TiWSe2Te2 (P3m1) (on the lattice of NbWSe2Te2) was studied in SCAN+rVV10, where its density of states within about 0.2 eV of the Fermi level equals 0.264 states/eV per atom.
Within DFT-r2SCAN, HfNb₃ (P4/mmm, No. 123) is found to have a volume of 18.9 Å³ per atom.
Within r2SCAN+SOC, ZrV₂C₂ (Immm, No. 71) is found to have a volume of 12.3 Å³ per atom.
ZrNbN₂ (Pmma, No. 51) was studied in DFT-HSE06 (remark: without LO-TO splitting), where its top optical phonon equals 677 cm⁻¹.
HfZrN2 (Pmma) was studied in DFT (LDA) (remark: doubtful: it includes the strain energy of another functional's geometry), where its energy of formation equals -2.13 eV per atom.
AlVO4 (Cmcm) was studied in PBEsol+DMFT, where its largest lasting moment of a d shell in the paramagnet equals 0.000 μB and its largest instantaneous moment of a d shell equals 1.476 μB.
LiNaZnS₂ (C2/c, No. 15) was studied in DFT-HSE06, where its computed smallest direct gap equals 3.888 eV. As measured, LiNaZnS2 (alloy, P-3m1) has a band gap of 3.41 eV (UV-Vis transmission).
AgLiCdO₂ (P3m1, No. 156) was studied in DFT-PBEsol, where its density of states within about 0.2 eV of the Fermi level equals 0.472 states/eV per atom.
magnesium orthogermanate (Imma, No. 74) (-1% uniaxial deformation along [001]) was studied in DFT-r2SCAN, where its volume equals 10.2 Å³ per atom. In experiments on unstrained Mg2GeO4 (Fd-3m), the volume is 10.01 Å³/atom (diffraction).
EuLa₂Ga₃ (P4/mmm, No. 123) was studied in DFT-PBEsol, where its lowest optical phonon at the zone centre (negative if imaginary) equals 59.70 cm⁻¹.
VMnF6 (R-3) was studied in DFT-PBEsol (remark: not the ground state), where its density of states within about 0.2 eV of the Fermi level equals 0.994 states/eV per atom, its spin polarisation near the Fermi level equals -81.42 %, its shear modulus (Hill average) equals 19.68 GPa, its Young's modulus (Hill average) equals 39.28 GPa, its elastic constant C11 equals 34.81 GPa and its elastic constant C12 equals -13.80 GPa.
beta′-TiCu₄ was studied in DFT-PBEsol (remark: without LO-TO splitting), where its top optical phonon equals 278 cm⁻¹.
SrRuZn (P-6m2, No. 187) was studied in HSEsol (remark: doubtful: it relaxed to a cell whose proportions differ from the given one's by over 8%), where its density of states within about 0.2 eV of the Fermi level equals 0.524 states/eV per atom and its mean Fermi velocity equals 5.249 10⁵ m/s.
Within DFT-HSE06, SrGa₂B₂O₇ (R32, No. 155) is found to have a lattice constant a of 4.939 Å, a lattice constant c of 25.02 Å, a density of 3.398 g/cm³ and a mean distance to the nearest neighbour of 1.561 Å.
Within DFT-PBEsol, YTiCu (P4/nmm, No. 129) is found to have a volume of 19.5 Å³ per atom.
Within MACE-MPA-0 (machine-learned potential), In₄AlGaN₄Sb₂ (P1, No. 1) is found to have a volume of 18.5 Å³ per atom.
Within PET-OMat-S (machine-learned potential), ZrTiPd (Cmcm, No. 63) is found to have an energy of formation of -0.44 eV per atom.
Within PET-OMat-S (machine-learned potential), Ti2CuGe (P4/mmm) (remark: without LO-TO splitting) is found to have a top optical phonon of 313 cm⁻¹.
SiGe₃ (R3m, No. 160) was studied in DFT-r2SCAN, where its density equals 4.630 g/cm³, its mean distance to the nearest neighbour equals 2.418 Å, its lattice constant a equals 3.966 Å, its lattice constant c equals 38.86 Å and its mean distance from the Si site to its 4 nearest neighbours equals 2.415 Å.
Within DFT-r2SCAN, L12 CrPd3 (Pm-3m) (remark: not the ground state) is found to have a net moment of 0.79 μB per atom.
Ag₂CdSiSe₄ (I-42m, No. 121) (-1% uniaxial deformation along [001]) was studied in MS2, where its computed band gap equals 0.68 eV.
Ir₁₀CoNi (I4/mmm, No. 139) was studied in PBEsol+SOC, where its net moment equals 0.17 μB per atom.
AlIn₃P₄ (Cm, No. 8) was studied in DFT-HSE06, where its computed band gap equals 2.00 eV. Experiment gives AlIn3P4 (alloy, P63mc) a band gap of 2.05 eV (nanostructure, 300 K, cathodoluminescence).
Sr₃BeN₂O (P4/mmm, No. 123) was studied in TPSS, where its mean electron mass equals 0.29 electron masses.
Within DFT-HSE06, GdAgTe2 (P-421m) is found to have an energy of formation of -1.10 eV per atom.
Within DFT-r2SCAN, La₂CN₂O₂ (P-3m1, No. 164) is found to have a computed smallest direct gap of 4.242 eV.
titanium(III) phosphide (P-6m2, No. 187) was studied in HISS, where its volume equals 15.4 Å³ per atom.
Within DFT-PBEsol, In₅NP₄ (Imm2, No. 44) is found to have a volume of 23.1 Å³ per atom.
ScPt₂Zn (I4/mmm, No. 139) (-2.25% uniaxial deformation along [100]) was studied in MACE-MPA-0 (machine-learned potential) (remark: without LO-TO splitting), where its top optical phonon equals 253 cm⁻¹.
Nb4C2SiSn (P-6m2) was studied in DFT-HSE06, where its computed band gap equals 0.00 eV.
In₂Bi₂Se₅ (P-3m1, No. 164) (-1.5% (0001) biaxial strain) was studied in rVV10, where its energy relative to the unstrained cell equals 3.126 meV/atom and its mean in-plane stress, positive in tension equals -1.101 GPa.
Within DFT-r2SCAN, Ti₂VMoN₂ (Imm2, No. 44) (-1% uniaxial deformation along [001]) (remark: without LO-TO splitting) is found to have a top optical phonon of 654 cm⁻¹.